Calculated properties

[r2SCAN] Cu₄NiSi₂S₇ (space group C2), at 6 GPa: lattice constant a = 11.38 Å, lattice constant b = 5.070 Å, lattice constant c = 8.023 Å, density = 4.315 g/cm³, mean distance to the nearest neighbour = 2.149 Å, shortest distance from Ni to its first shell of neighbours = 2.217 Å; vs experimental value: Cu4NiSi2S7 (C2): a = 11.551 Å (on the paper's own axes)
[r2SCAN] MgZn3Se2Te2 (space group Cmmm): density = 5.993 g/cm³, mean distance to the nearest neighbour = 2.736 Å, lattice constant a = 8.005 Å, lattice constant b = 11.06 Å, lattice constant c = 3.965 Å, mean distance from the Zn site to its 6 nearest neighbours = 2.791 Å
[PBEsol] Mg₂MoN₃ (space group C2/c): volume = 11.7 Å³/atom
[r2SCAN+rVV10] CaTiN2 (space group P3m1) (remark: doubtful: it includes the strain energy of another functional's geometry): formation energy = -1.44 eV/atom
[MACE-MPA-0 (machine-learned potential)] ScYAl₂O₆ (space group P3̄m1): elastic constant C44 = 136.4 GPa, Poisson's ratio (Hill average) = 0.287, longitudinal speed of sound in a polycrystal = 8.315 km/s, transverse speed of sound in a polycrystal = 4.541 km/s, elastic Debye temperature = 671.7 K
[r2SCAN+D4] 87R-SiC: volume = 10.3 Å³/atom; vs experimental value: volume 10.35 Å³/atom (diffraction)
[r2SCAN] Mn₂InGe (space group P4/mmm) (remark: doubtful: it relaxed to a cell whose proportions differ from the given one's by over 8%): volume = 17.1 Å³/atom
[PET-OMat-S (machine-learned potential)] Heusler MnCo₂Si, -1% (111) biaxial strain: volume = 11.0 Å³/atom; vs experimental value: unstrained MnCo2Si (Fm-3m): volume 11.09 Å³/atom (diffraction)
[HSE06] SrCuTeO₆ (space group P3̄1m): largest spin moment on one atom = 0.329 μB
[MACE-MPA-0 (machine-learned potential)] BeCd₃S₂Te₂ (space group R3m): bulk modulus = 47 GPa
[MACE-MPA-0 (machine-learned potential)] Ti₂Pd₄Ni₂B (space group I4/mmm) (remark: without LO-TO splitting): highest zone-center phonon frequency = 561 cm-1
[LDA (VWN)] YRu₃AlSn (space group P6₃/mmc) (remark: doubtful: it includes the strain energy of another functional's geometry): energy relative to the P-6m2 order = 22.13 meV/atom